Relaxed structures from a DFT study of interstitial C in ZrSiO4 (I41/amd)

They can include metastable forms and reference structures, such as a clean host or a free molecule. Learned potentials proposed many of the starting structures, and made any amorphous part.

A periodic cell (CO64Si16Zr16), relaxed in DD-RSH-CAM with forces of up to 0.21 eV/Å left:
97
Lattice="6.6226 -6.6226 5.988 6.6226 6.6226 5.988 -6.6226 -6.6226 5.988" pbc="T T T"
O -1.178 -1.686 2.677
O 1.277 -1.855 2.752
Si 0.033 -1.681 3.751
Zr 3.366 1.676 3.773
O 3.356 -2.846 4.148
O 3.321 -0.426 4.169
O 0.052 -0.425 4.781
O -0.034 -2.859 4.86
Si 3.333 -1.646 5.229
Zr -0.014 -4.95 5.256
O 4.468 -4.844 5.563
O -4.598 -5.002 5.694
O -2.149 -4.974 5.658
O 2.078 -4.95 5.662
O 2.136 1.651 5.708
O 4.552 1.659 5.671
O 2.125 -1.656 6.303
O 4.542 -1.636 6.308
Si -3.355 -4.969 6.741
Si 3.315 -4.941 6.707
Zr 0.015 -1.651 6.721
Zr 6.637 -1.615 6.726
Zr 6.634 4.897 6.72
Si 3.35 1.656 6.758
O 5.836 -6.357 6.86
O 6.63 -3.727 7.126
O 6.63 2.822 7.134
O -0.003 -6.152 7.155
O 0 -3.745 7.161
O 6.636 0.435 7.17
C 6.897 -6.327 7.515
O -3.356 -6.16 7.838
O 3.335 -6.16 7.778
O 3.343 -3.751 7.801
O -3.317 -3.744 7.793
O 3.35 0.446 7.829
O 3.328 2.854 7.843
Zr -3.321 -8.283 8.23
Zr 3.333 -8.284 8.215
Si 0.023 -4.948 8.234
Zr 3.33 -1.655 8.227
Si 6.622 1.648 8.238
Si 6.756 -4.709 8.378
O 1.226 -8.252 8.64
O -1.197 -8.246 8.64
O 1.235 -1.665 8.611
O -1.186 -1.644 8.629
O 5.431 -1.643 8.651
O 7.84 -1.648 8.661
O -1.179 -4.953 9.313
O 1.242 -4.962 9.295
O 5.479 -4.852 9.348
O 5.413 1.668 9.313
O 7.825 1.666 9.314
O 7.919 -4.664 9.465
Si 0.014 -8.239 9.705
Zr 3.341 -4.957 9.713
Si 0.034 -1.64 9.695
Si 6.63 -1.62 9.738
Zr 3.321 1.653 9.739
Zr 9.905 1.68 9.717
O 3.343 -7.061 10.13
O 3.337 -2.865 10.14
O 9.965 -2.851 10.128
O 3.304 -9.486 10.16
O 3.303 -0.449 10.151
O 9.956 -0.436 10.162
O 0.071 -0.407 10.721
O 0.006 -9.46 10.768
O 0.018 -7.046 10.797
O 0.038 -2.863 10.756
O 6.603 -2.807 10.837
O 6.624 -0.402 10.797
Zr -0.054 -11.519 11.089
Si 3.323 -8.263 11.218
Zr 0.035 -4.952 11.218
Si 3.326 -1.661 11.224
Si 9.93 -1.664 11.222
Zr 6.654 -4.925 11.266
O 2.127 -4.968 11.633
O 4.538 -4.972 11.646
O 2.109 -8.258 12.291
O 4.527 -8.25 12.296
O 11.104 -1.789 12.309
O 2.131 -1.706 12.303
O 4.534 -1.63 12.298
O 8.711 -1.644 12.286
Si 3.328 -4.97 12.717
Zr 6.623 -1.621 12.714
O 6.644 -6.164 13.133
O 6.633 -3.739 13.13
O 3.31 -6.174 13.798
O 3.334 -3.766 13.795
Zr 3.331 -8.274 14.218
Si 6.638 -4.95 14.19
O 5.421 -4.941 15.253
O 7.835 -4.924 15.275

A periodic cell (CO64Si16Zr16, charge -1, net moment 1 μB), relaxed in DD-RSH-CAM with forces of up to 0.20 eV/Å left:
97
Lattice="6.6226 -6.6226 5.988 6.6226 6.6226 5.988 -6.6226 -6.6226 5.988" pbc="T T T"
O 1.267 -1.809 2.733
O -1.199 -1.669 2.679
Si 0.024 -1.657 3.735
Zr 3.352 1.679 3.766
O 3.33 -2.828 4.135
O 3.318 -0.412 4.168
O -0.026 -2.844 4.844
O 0.049 -0.423 4.791
Zr -0.006 -4.949 5.239
Si 3.329 -1.634 5.223
O -4.502 -4.909 5.632
O 4.431 -4.775 5.563
O -2.1 -4.971 5.668
O 2.064 -4.949 5.67
O 2.13 1.664 5.71
O 4.543 1.667 5.671
O 2.122 -1.653 6.295
O 4.534 -1.631 6.305
Si -3.319 -4.95 6.734
Si 3.301 -4.932 6.714
Zr 0.018 -1.65 6.713
Zr 6.635 -1.636 6.723
Zr 6.615 4.976 6.707
O 5.744 -6.334 6.785
Si 3.344 1.661 6.76
O 6.637 2.833 7.13
O 0.003 -6.166 7.164
O 0.002 -3.751 7.161
O 6.607 -3.701 7.173
O 6.638 0.436 7.168
C 6.966 -6.277 7.365
O 3.293 -6.154 7.784
O -3.33 -6.149 7.822
O -3.291 -3.734 7.798
O 3.329 -3.744 7.813
O 3.345 0.445 7.822
O 3.314 2.857 7.846
Zr -3.334 -8.272 8.22
Zr 3.334 -8.276 8.214
Si 0.022 -4.957 8.235
Zr 3.335 -1.647 8.225
Si 6.628 1.659 8.23
Si 6.748 -4.798 8.348
O -1.183 -1.655 8.626
O 1.24 -1.692 8.599
O -1.201 -8.266 8.654
O 1.221 -8.275 8.656
O 5.427 -1.634 8.66
O 7.846 -1.641 8.669
O -1.185 -4.961 9.31
O 1.237 -4.963 9.301
O 5.419 1.671 9.307
O 7.832 1.669 9.308
O 5.475 -4.879 9.351
O 7.907 -4.707 9.453
Si 0.008 -8.278 9.728
Zr 3.348 -4.955 9.713
Si 0.043 -1.674 9.684
Si 6.632 -1.626 9.74
Zr 3.31 1.667 9.745
Zr 9.925 1.69 9.726
O 3.327 -9.465 10.149
O 3.332 -7.049 10.137
O 3.35 -2.863 10.14
O 9.941 -2.846 10.125
O 3.309 -0.449 10.152
O 9.963 -0.432 10.174
O 0.028 -2.89 10.742
O 0.11 -0.446 10.701
O 0.003 -9.483 10.805
O 0.017 -7.062 10.8
O 6.606 -2.814 10.841
O 6.626 -0.408 10.798
Zr -0.035 -11.618 11.231
Si 3.326 -8.255 11.218
Zr 0.029 -4.951 11.229
Si 3.333 -1.661 11.225
Si 9.916 -1.664 11.224
Zr 6.652 -4.931 11.263
O 2.129 -4.964 11.637
O 4.54 -4.971 11.655
O 2.117 -8.258 12.296
O 4.532 -8.245 12.293
O 11.083 -1.812 12.31
O 2.148 -1.729 12.305
O 4.544 -1.627 12.297
O 8.696 -1.641 12.286
Si 3.329 -4.967 12.722
Zr 6.621 -1.633 12.734
O 6.646 -6.171 13.144
O 6.624 -3.756 13.155
O 3.311 -6.175 13.796
O 3.345 -3.764 13.8
Zr 3.33 -8.264 14.222
Si 6.635 -4.969 14.227
O 5.42 -4.985 15.288
O 7.844 -4.953 15.29

A periodic cell (CO64Si16Zr16, charge -2), relaxed in DD-RSH-CAM with forces of up to 0.27 eV/Å left:
97
Lattice="6.6226 -6.6226 5.988 6.6226 6.6226 5.988 -6.6226 -6.6226 5.988" pbc="T T T"
O 1.264 -1.781 2.73
O -1.205 -1.649 2.689
Si 0.024 -1.648 3.735
Zr 3.348 1.679 3.765
O 3.318 -2.814 4.125
O 3.316 -0.406 4.17
O -0.022 -2.842 4.838
O 0.052 -0.425 4.801
Zr 0.006 -4.954 5.23
Si 3.327 -1.631 5.222
O -4.432 -4.847 5.603
O 4.408 -4.738 5.558
O -2.057 -4.974 5.68
O 2.051 -4.951 5.681
O 2.13 1.668 5.71
O 4.539 1.668 5.669
O 2.121 -1.655 6.293
O 4.528 -1.624 6.307
Si -3.287 -4.941 6.731
Si 3.298 -4.928 6.714
Zr 0.019 -1.653 6.711
Zr 6.633 -1.651 6.718
Zr 6.606 5.057 6.712
O 5.663 -6.313 6.773
Si 3.343 1.663 6.76
O 6.639 2.843 7.131
O 0.008 -6.179 7.173
C 7.037 -6.205 7.232
O 0.007 -3.757 7.161
O 6.641 0.439 7.168
O 6.578 -3.665 7.252
O -3.323 -6.145 7.814
O 3.258 -6.149 7.788
O -3.277 -3.732 7.805
O 3.331 -3.743 7.82
O 3.348 0.441 7.814
O 3.318 2.862 7.841
Zr -3.34 -8.269 8.214
Zr 3.334 -8.266 8.212
Si 0.022 -4.965 8.236
Zr 3.338 -1.644 8.227
Si 6.633 1.667 8.225
Si 6.746 -4.864 8.337
O -1.188 -1.672 8.614
O 1.241 -1.705 8.595
O -1.2 -8.28 8.664
O 1.221 -8.288 8.666
O 5.419 -1.613 8.671
O 7.848 -1.636 8.676
O -1.191 -4.968 9.302
O 1.237 -4.963 9.301
O 5.422 1.671 9.303
O 7.838 1.671 9.306
O 5.474 -4.929 9.36
O 7.901 -4.732 9.461
Si 0.009 -8.292 9.747
Zr 3.348 -4.956 9.71
Si 0.037 -1.703 9.676
Si 6.63 -1.627 9.74
Zr 3.296 1.678 9.742
Zr 9.959 1.698 9.726
O 3.345 -9.451 10.135
O 3.324 -7.042 10.145
O 3.356 -2.86 10.142
O 9.934 -2.849 10.127
O 3.308 -0.445 10.153
O 9.958 -0.434 10.173
O 0.018 -2.919 10.724
O 0.097 -0.487 10.693
O 0.012 -9.47 10.844
O 0.016 -7.052 10.793
O 6.599 -2.819 10.837
O 6.631 -0.414 10.804
Si 3.327 -8.254 11.217
Zr 0.026 -4.947 11.238
Si 3.333 -1.657 11.226
Si 9.91 -1.664 11.223
Zr 6.651 -4.935 11.268
Zr 0.008 -11.704 11.389
O 2.131 -4.96 11.631
O 4.538 -4.967 11.659
O 2.124 -8.264 12.3
O 4.535 -8.245 12.287
O 11.07 -1.813 12.311
O 2.154 -1.732 12.305
O 4.548 -1.625 12.296
O 8.687 -1.645 12.283
Si 3.325 -4.966 12.722
Zr 6.62 -1.644 12.747
O 6.653 -6.181 13.137
O 6.63 -3.764 13.155
O 3.292 -6.184 13.78
O 3.331 -3.758 13.791
Zr 3.324 -8.259 14.222
Si 6.628 -4.982 14.239
O 5.367 -5.011 15.22
O 7.859 -4.975 15.268

A periodic cell (CO64Si16Zr16), relaxed in HSE06 with forces of up to 0.29 eV/Å left:
97
Lattice="6.6226 -6.6226 5.988 6.6226 6.6226 5.988 -6.6226 -6.6226 5.988" pbc="T T T"
O 0.806 0.272 0.917
O -1.27 -1.852 2.736
O 1.196 -1.689 2.678
Si -0.026 -1.68 3.748
Zr 3.277 1.66 3.728
O 3.281 -0.434 4.14
O 3.323 -2.875 4.175
O -0.059 -0.412 4.771
O 0.037 -2.861 4.861
Zr 0.014 -4.946 5.25
Si 3.299 -1.642 5.23
O -4.478 -4.841 5.564
O 4.502 1.653 5.643
O 2.14 -4.977 5.655
O 4.603 -5.003 5.697
O -2.073 -4.949 5.662
O 2.072 1.644 5.657
O 2.086 -1.625 6.308
O 4.519 -1.636 6.305
Si 3.351 -4.969 6.741
Si -3.316 -4.945 6.708
Zr -0.015 -1.642 6.721
Zr 6.61 -1.615 6.722
Si 3.292 1.651 6.726
Zr 6.615 4.904 6.718
O 6.619 -3.728 7.112
O 6.612 2.831 7.132
O 0.005 -6.156 7.151
O 0.001 -3.733 7.163
O 6.607 0.43 7.171
C 6.312 -6.327 7.505
O -3.329 -6.173 7.777
O 3.348 -6.164 7.842
O -3.345 -3.749 7.805
O 3.306 -3.736 7.792
O 3.317 0.442 7.81
O 3.283 2.864 7.803
Zr -3.33 -8.289 8.216
Zr 3.321 -8.283 8.228
Si -0.025 -4.947 8.233
Zr 3.29 -1.647 8.233
Si 6.623 1.651 8.238
Si 6.483 -4.718 8.368
O -1.231 -8.247 8.638
O 1.208 -8.243 8.642
O -1.24 -1.66 8.618
O 1.192 -1.633 8.634
O 7.82 -1.645 8.648
O 5.398 -1.652 8.66
O -1.251 -4.962 9.294
O 1.185 -4.952 9.314
O 7.768 -4.86 9.342
O 5.413 1.67 9.316
O 7.842 1.67 9.311
O 5.32 -4.645 9.461
Si -0.012 -8.236 9.705
Si -0.032 -1.635 9.703
Si 6.616 -1.622 9.737
Zr 3.337 1.678 9.713
Zr 9.928 1.651 9.734
Zr 3.257 -4.949 9.765
O 3.273 -9.477 10.133
O 3.281 -2.855 10.121
O 9.903 -2.873 10.137
O 9.943 -0.444 10.149
O 3.312 -7.043 10.155
O 3.283 -0.424 10.168
O -0.067 -0.402 10.744
O -0.01 -9.464 10.768
O -0.019 -7.037 10.798
O -0.036 -2.87 10.758
O 6.651 -2.815 10.839
O 6.622 -0.396 10.796
Zr 0.05 -11.519 11.098
Si 3.293 -8.269 11.216
Zr -0.035 -4.951 11.221
Si 3.314 -1.665 11.22
Si 9.92 -1.663 11.224
Zr 6.588 -4.926 11.267
O 2.062 -4.962 11.659
O 4.495 -4.971 11.692
O 2.074 -8.262 12.291
O 4.507 -8.287 12.292
O 2.135 -1.804 12.308
O 11.12 -1.713 12.303
O 4.542 -1.644 12.283
O 8.706 -1.624 12.3
Si 3.274 -4.969 12.744
Zr 6.624 -1.623 12.716
O 6.597 -6.17 13.134
O 6.612 -3.73 13.136
O 3.273 -6.187 13.815
O 3.303 -3.765 13.831
Zr 3.293 -8.278 14.212
Si 6.607 -4.951 14.194
O 5.403 -4.927 15.28
O 7.833 -4.947 15.256

A periodic cell (CO64Si16Zr16, charge +1, net moment 1 μB), relaxed in DD-RSH-CAM with forces of up to 0.23 eV/Å left:
97
Lattice="6.6226 -6.6226 5.988 6.6226 6.6226 5.988 -6.6226 -6.6226 5.988" pbc="T T T"
O 0.095 0.057 0.828
C 0.595 0.197 2.025
O -1.262 -1.71 2.621
O 1.049 -1.011 2.604
Si -0.151 -1.499 3.74
Zr 3.348 1.695 3.79
O 3.237 -2.818 4.111
O 3.328 -0.421 4.15
O 0.081 -2.764 4.706
O -0.132 -0.337 4.84
Zr 0.016 -4.938 5.202
Si 3.3 -1.635 5.221
O 4.545 -4.98 5.649
O -2.098 -4.946 5.649
O -4.517 -5 5.657
O 2.125 -4.956 5.651
O 2.135 1.613 5.742
O 4.558 1.662 5.667
O 4.517 -1.692 6.29
O 2.095 -1.608 6.29
Zr 6.501 4.714 6.455
Si -3.307 -4.963 6.733
Si 3.339 -4.97 6.73
Zr -0.009 -1.629 6.676
Zr 6.604 -1.716 6.754
Si 3.358 1.636 6.769
O 0.004 -6.161 7.125
O 0.011 -3.753 7.099
O 6.666 2.8 7.136
O 6.661 -3.893 7.176
O 6.618 0.381 7.158
O -3.29 -6.169 7.816
O 3.364 -6.18 7.805
O -3.326 -3.758 7.808
O 3.324 -3.763 7.806
O 3.378 0.431 7.844
O 3.337 2.855 7.828
Zr -3.231 -8.251 8.216
Zr 3.28 -8.29 8.227
Si 0.016 -4.954 8.197
Zr 3.303 -1.669 8.22
Si 6.629 1.596 8.224
Si 6.762 -4.771 8.518
O -1.233 -1.72 8.536
O 1.2 -1.711 8.569
O -1.21 -8.293 8.655
O 1.195 -8.289 8.652
O 5.403 -1.687 8.653
O 7.804 -1.694 8.669
O -1.187 -4.986 9.283
O 1.222 -4.995 9.277
O 7.836 1.645 9.294
O 5.428 1.662 9.3
O 5.44 -4.786 9.426
O 7.9 -4.526 9.605
Si -0.03 -1.722 9.591
Si 0.001 -8.332 9.733
Zr 3.337 -4.957 9.734
Si 6.595 -1.624 9.747
Zr 3.327 1.647 9.74
Zr 9.926 1.658 9.724
O 3.262 -9.491 10.142
O 3.301 -7.071 10.138
O 3.281 -2.87 10.146
O 9.971 -2.845 10.13
O 9.905 -0.437 10.125
O 3.274 -0.465 10.162
O -0.077 -0.525 10.632
O -0.036 -2.956 10.666
O -0.002 -9.535 10.814
O -0.008 -7.125 10.804
O 6.612 -0.383 10.778
O 6.543 -2.761 10.901
Zr 0.012 -11.648 11.184
Si 3.279 -8.282 11.212
Zr 0.026 -5.089 11.179
Si 3.272 -1.675 11.235
Si 9.884 -1.643 11.193
Zr 6.624 -4.864 11.348
O 2.088 -4.985 11.634
O 4.501 -4.933 11.683
O 2.076 -8.283 12.301
O 4.501 -8.294 12.26
O 2.071 -1.749 12.318
O 11.095 -1.7 12.253
O 4.488 -1.625 12.317
O 8.696 -1.639 12.287
Si 3.283 -4.957 12.731
Zr 6.613 -1.606 12.719
O 6.617 -6.167 13.174
O 6.628 -3.737 13.19
O 3.295 -6.171 13.798
O 3.272 -3.745 13.807
Zr 3.288 -8.284 14.188
Si 6.624 -4.965 14.244
O 7.832 -4.984 15.312
O 5.408 -4.949 15.3

A periodic cell (CO64Si16Zr16, charge +1, atomic moments summing to 0.6 μB), relaxed in r2SCAN with forces of up to 0.31 eV/Å left:
97
Lattice="6.6226 -6.6226 5.988 6.6226 6.6226 5.988 -6.6226 -6.6226 5.988" pbc="T T T"
O 0.107 0.081 0.84
C 0.618 0.212 2.046
O -1.242 -1.728 2.597
O 1.09 -1.022 2.615
Si -0.134 -1.513 3.735
Zr 3.351 1.693 3.782
O 3.213 -2.831 4.119
O 3.33 -0.412 4.157
O 0.106 -2.787 4.699
O -0.136 -0.332 4.827
Zr 0.015 -4.929 5.209
Si 3.295 -1.636 5.226
O -4.525 -4.996 5.661
O 2.112 -4.959 5.656
O 4.554 -4.976 5.652
O -2.083 -4.941 5.655
O 2.12 1.592 5.739
O 4.57 1.665 5.67
O 4.526 -1.705 6.286
O 2.083 -1.598 6.294
Zr 6.503 4.709 6.476
Si -3.304 -4.96 6.733
Si 3.338 -4.97 6.73
Zr 6.604 -1.727 6.749
Zr -0.012 -1.628 6.683
Si 3.358 1.632 6.764
O 0.002 -6.166 7.128
O 0.015 -3.733 7.107
O 6.686 2.793 7.15
O 6.662 -3.883 7.155
O 6.614 0.362 7.16
O -3.297 -6.176 7.816
O 3.368 -6.193 7.8
O 3.32 -3.752 7.801
O -3.326 -3.745 7.804
O 3.391 0.418 7.838
O 3.331 2.865 7.815
Zr -3.261 -8.26 8.219
Zr 3.277 -8.291 8.222
Si 0.018 -4.948 8.196
Zr 3.296 -1.668 8.23
Si 6.633 1.579 8.23
Si 6.772 -4.755 8.509
O -1.246 -1.717 8.549
O 1.208 -1.706 8.588
O -1.231 -8.293 8.662
O 1.204 -8.28 8.655
O 5.389 -1.692 8.653
O 7.815 -1.7 8.677
O -1.199 -4.988 9.274
O 1.236 -4.998 9.271
O 7.851 1.626 9.296
O 5.416 1.665 9.298
O 5.429 -4.785 9.399
O 7.912 -4.471 9.595
Si -0.035 -1.719 9.606
Si -0.004 -8.333 9.731
Zr 3.338 -4.959 9.731
Si 6.59 -1.627 9.746
Zr 3.326 1.643 9.739
Zr 9.933 1.659 9.721
O 3.265 -9.504 10.139
O 3.316 -7.062 10.136
O 9.991 -2.853 10.139
O 9.897 -0.423 10.13
O 3.278 -2.88 10.153
O 3.27 -0.452 10.171
O -0.09 -0.504 10.64
O -0.043 -2.97 10.668
O -0.001 -9.548 10.805
O -0.015 -7.118 10.803
O 6.607 -0.376 10.776
O 6.514 -2.771 10.902
Zr 0.015 -11.65 11.174
Si 3.282 -8.284 11.207
Zr 0.027 -5.078 11.181
Si 3.263 -1.675 11.239
Si 9.877 -1.64 11.194
Zr 6.626 -4.865 11.338
O 2.082 -4.994 11.635
O 4.517 -4.933 11.682
O 2.068 -8.282 12.293
O 4.514 -8.303 12.253
O 2.05 -1.749 12.319
O 11.093 -1.681 12.261
O 4.489 -1.62 12.318
O 8.675 -1.647 12.281
Si 3.287 -4.959 12.728
Zr 6.597 -1.606 12.728
O 6.613 -6.178 13.175
O 6.633 -3.725 13.194
O 3.299 -6.185 13.789
O 3.265 -3.736 13.802
Zr 3.289 -8.28 14.194
Si 6.625 -4.966 14.243
O 7.851 -4.988 15.299
O 5.392 -4.943 15.288
